1. Cd₂GeTe₄ in I4̄2m: MACE-MPA-0 (machine-learned potential) stiffness matrix element C44 14.80 GPa, VRH Poisson's ratio 0.272, isotropic aggregate VP 2.501 km s⁻¹, vt (polycrystal) 1.400 km s⁻¹, ΘD (elastic) 139.6 K
2. anti-ReO3 copper nitride, +1.6% biaxial strain in (110), no Poisson relaxation: DFT (PBEsol) E(ε) − E(0) 6.064 meV atom⁻¹, direction-averaged in-plane stress σip (positive for tension) 4.377 GPa
3. InBPAs in R3m: BEEF-vdW DOS within ~0.2 eV of EF 0.312 states/eV per atom, mean magnitude of the group velocity on the Fermi surface 6.298 10⁵ m/s
4. Y₄PdAu₂Zn in R3̄m, +2% [112̄0] uniaxial strain: DFT (PBEsol) DOS within ~0.2 eV of EF 0.610 states/eV per atom, E(ε) − E(0) 2.402 meV atom⁻¹, σ_uniaxial (tensile > 0) 1.790 GPa
5. B2 cadmium oxide: vdW-DF-cx DOS within ~0.2 eV of EF 0.297 states/eV per atom, mean magnitude of the group velocity on the Fermi surface 1.580 10⁵ m/s
6. TaCo₆Al₅ in Cmmm: r2SCAN meta-GGA DOS within ~0.4 eV of EF 0.393 states/eV per atom, near-EF spin polarization 46.11 %, max. atomic spin moment ms 0.623 μB
7. CrPd₂ in P2₁/m, -1.2% equibiaxial strain in (001): DFT (PBEsol) d_max from Pd to its first coordination shell 2.770 Å, perpendicular strain ε⊥ along the (001) normal 1.424 %
8. Nb3Mo13 in Amm2, at 5 GPa: HSE06 hybrid DFT calculated energy band gap 0.00 eV
9. Ge₂N₂O in Cmc2₁, +2% [010] uniaxial strain: DFT (PBEsol) volume per atom 14.0 Å³ per atom; vs lab value: unstrained Ge2N2O (Cmc21): volume 13.68 Å³/atom (diffraction)
10. ordered Hf₀.₅Ti₀.₅SiO₄ in P3: r2SCAN meta-GGA calculated energy band gap 4.70 eV
11. iron(III) sulfide (Fe₂S₃) in P3̄1c: DFT (PBEsol) ΔHf -0.53 eV per atom
12. CaPb₃ in Pm3̄m, -3% equibiaxial strain in (001): r2SCAN meta-GGA E(ε) − E(0) 8.570 meV atom⁻¹, direction-averaged in-plane stress σip (positive for tension) -1.594 GPa
13. Pu₃Sn in P4mm: HSE06 hybrid DFT DOS within ~0.4 eV of EF 0.705 states/eV per atom, max. atomic spin moment ms 5.211 μB
14. Sr₂IrRhZn₄ in Amm2, +2.25% [001]/[100] shear strain: HSE06 hybrid DFT DOS within ~0.2 eV of EF 0.429 states/eV per atom, E(ε) − E(0) 0.504 meV atom⁻¹, shearing stress (τ) 0.335 GPa
15. ordered Ta₀.₇₅Nb₀.₂₅FeCoGa in P4̄3m: BEEF-vdW DOS within ~0.4 eV of EF 0.559 states/eV per atom, near-EF spin polarization 64.60 %, max. atomic spin moment ms 0.598 μB
16. HfBi in P213: HSE12 (remark: without LO-TO splitting) highest-frequency Γ mode without LO–TO splitting 160 cm^-1
17. NiVO₄ in Imma: r2SCAN meta-GGA volume per atom 9.8 Å³ per atom
18. HfNi₄Hg in F4̄3m: AM05 volume per atom 13.0 Å³ per atom
19. CdFeC₂O₆ in R3̄, FM ordering: HLE16 max. atomic spin moment ms 3.682 μB
20. strontium iron niobate (Sr₂FeNbO₆) in C2/m, -1.2% [010] uniaxial strain: DFT (PBEsol) (remark: not the ground state) volume per atom 12.3 Å³ per atom
21. Mo2NiCo in P4/mmm, on the lattice of Mo2RhCo: MACE-MPA-0 (machine-learned potential) stiffness matrix element C44 103.0 GPa, VRH Poisson's ratio 0.299
22. CaAg2S2 in P-3m1, at 20 GPa: DFT-LDA mh* (harmonic average over directions) 0.379 mₑ, median optical transition energy 5.016 eV
23. Fe4RhPd3 in P4/mmm: DFT (PBEsol) DOS within ~0.2 eV of EF 0.909 states/eV per atom, near-EF spin polarization -22.73 %, max. atomic spin moment ms 2.952 μB
24. IrPtNi₃Al₅ in P4mm, +1.2% equibiaxial strain in (001): HSE06 hybrid DFT DOS within ~0.2 eV of EF 0.240 states/eV per atom
25. CrZn3Se4 in P-43m, spins alternating (111) planes: DFT (PBEsol) volume per atom 22.3 Å³ per atom
26. FeCo₃Pd in P1̄, ordered, space group P1̄, 62% unlike pairs: HSE06 hybrid DFT calculated energy band gap 0.00 eV
27. TiO₃ in Cmcm: MACE-MPA-0 (machine-learned potential) (remark: doubtful: it includes the strain energy of another functional's geometry) ΔHf -2.16 eV per atom
28. Sb2Te3 in R-3c, +2% uniaxial strain along [1-100], other dimensions held: HSE06 hybrid DFT E(ε) − E(0) 0.211 meV atom⁻¹, σ_uniaxial (tensile > 0) 0.250 GPa
29. Fe₂Pd₈Ru in C2/m: r2SCAN meta-GGA average distance from the Ru site to its 12 nearest neighbors 2.769 Å
30. HfTi₂Ga₄ in Immm: DFT (PBEsol) volumetric mass density 8.149 g/cc, mean distance to the closest neighbouring atom 2.575 Å, a-axis lattice constant 3.135 Å, unit cell dimension b 4.096 Å, c-axis length 17.55 Å, average first-shell bond length around the Ga site 2.495 Å
31. AgIn₄ in R3̄m: optB88-vdW (remark: doubtful: it includes the strain energy of another functional's geometry) ΔHf 0.04 eV per atom
32. defect chalcopyrite mercury gallium telluride: MACE-MPA-0 (machine-learned potential) volume per atom 33.8 Å³ per atom